First-principles data

With revTPSS, we obtain for Lu<sub>6</sub>Ga<sub>2</sub>N (No. 225) (remark: doubtful: it includes the strain energy of another functional's geometry) a formation energy of -0.86 eV atom⁻¹.
Calculations on BiScOS<sub>2</sub> (No. 129) with PBEsol yield an atomic volume of 18.8 Å³ per atom.
Calculations on ordered CaAl<sub>0.5</sub>Ga<sub>0.5</sub>N (No. 119) with PET-MAD-S 1.6 (machine-learned potential) yield an atomic volume of 15.9 Å³ per atom.
Calculations on ordered Mg<sub>0.5</sub>Cd<sub>0.5</sub>S (No. 156) (at the lattice parameters of MgZnS<sub>2</sub>) with HSE06 yield an effective mass of electrons of 0.23 m_0.
Calculations on C10H6Cl2N2S2 (P-1) with rVV10 yield a calculated E<sub>gap</sub> of 2.20 eV.
With LDA, we obtain for WS<sub>2</sub> (No. 187) (at a pressure of 0.5 GPa) a calculated E<sub>g</sub>^dir of 1.857 eV. Experimentally, WS2 (P63/mmc) has a smallest direct gap of 1.97 eV (roughly, as the A exciton's energy, at an unstated temperature, by spectroscopic ellipsometry, on exfoliated multilayer flakes).
With r2SCAN, we obtain for ordered Rb<sub>0.5</sub>Na<sub>2.5</sub>As (No. 71) (+1% isotropic strain within the (010) plane) an energy relative to the unstrained structure of 0.616 meV atom⁻¹ and an average in-plane stress (σ<sub>xx</sub> + σ<sub>yy</sub>)/2 (tensile > 0) of 0.349 GPa.
Calculations on AlSb (No. 166) with TPSS yield a near-Fermi-level density of states (DOS, window half-width ≈ 0.2 eV) of 0.530 states/eV per atom and a mean magnitude of the group velocity on the Fermi surface of 13.42 10⁵ m/s.
Calculations on Hf<sub>2</sub>Ge (No. 140) (+3% uniaxial strain parallel to [110]) with HSE06 yield a calculated E<sub>gap</sub> of 0.00 eV. Experiment gives unstrained Hf2Ge (I4/mcm) a band gap of 0 eV (metallic, no gap).
With HSE06, we obtain for Ta<sub>11</sub>Mo (No. 71) a formation energy of -0.04 eV atom⁻¹.
Calculations on gamma′-Ni3Al (Pm-3m) (-2% biaxial strain in the (001) plane) with PBEsol yield a near-Fermi-level density of states (DOS, window half-width ≈ 0.2 eV) of 0.928 states/eV per atom, a mean magnitude of the group velocity on the Fermi surface of 2.340 10⁵ m/s, a near-E<sub>F</sub> spin polarization of -33.37 %, a maximum local spin moment of 0.229 μ_B, an energy relative to the unstrained structure of 7.033 meV atom⁻¹ and an average in-plane stress (σ<sub>xx</sub> + σ<sub>yy</sub>)/2 (tensile > 0) of -5.238 GPa. In the lab, unstrained Ni3Al (cubic Cu3Au type (L1_2), Pm-3m) shows an ordered moment of 0.075 μB (for Ni, magnetisation).
With vdW-DF-C09, we obtain for BaLa<sub>2</sub>MnS<sub>5</sub> (No. 140) (ferromagnetic order) a maximum local spin moment of 4.205 μ_B. When BaLa2MnS5 (I4/mcm) is measured, the ordered moment is 4.21 μB (for Mn, 7 K, powder neutron diffraction).
With mTASK, we obtain for CO<sub>2</sub>-III an effective mass of electrons of 2.08 m_0.
With r2SCAN+rVV10, we obtain for Mn<sub>3</sub>Sn (No. 225) (remark: not the ground state) an atomic volume of 16.0 Å³ per atom. When Mn3Sn (P63/mmc) is measured, the volume is 15.77 Å³/atom (diffraction).
Calculations on TiVO<sub>4</sub> (No. 26) (+1.5% isotropic strain within the (001) plane) with PBEsol+U yield a magnetic moment of 0.17 μ_B/atom.
Calculations on BaCu<sub>2</sub>P<sub>2</sub> (No. 129) with MS-B86bl yield a near-Fermi-level density of states (DOS, window half-width ≈ 0.2 eV) of 0.382 states/eV per atom.
Calculations on BaSiH<sub>6</sub> (No. 225) with PBEsol yield a B<sub>0</sub> of 26 GPa.
With PBEsol, we obtain for Mn2HfTeO8 (Cmmm) (spins ferromagnetic) a magnetic moment of 0.50 μ_B/atom.
Calculations on LiTiPb<sub>2</sub>O<sub>6</sub> (No. 146) with SevenNet-0 (machine-learned potential) yield an atomic volume of 13.0 Å³ per atom.
Calculations on Cu<sub>2</sub>Sc<sub>3</sub>AlO<sub>8</sub> (No. 166) with SevenNet-l3i5 (machine-learned potential) yield an atomic volume of 11.5 Å³ per atom.
Calculations on TiSnPtSe<sub>6</sub> (No. 156) with HSE12s (remark: doubtful) yield a calculated E<sub>g</sub>^dir of 0.736 eV.
Calculations on CaC<sub>4</sub>O<sub>4</sub> (No. 141) (+0.8% uniaxial strain parallel to [100]) with LAK yield an effective mass of electrons of 2.04 m_0.
With PBEsol, we obtain for HfTa<sub>2</sub>SiC<sub>4</sub> (No. 156) an atomic volume of 13.3 Å³ per atom.
With PBEsol, we obtain for NaGdO<sub>2</sub> (No. 166) a maximum local spin moment of 6.770 μ_B.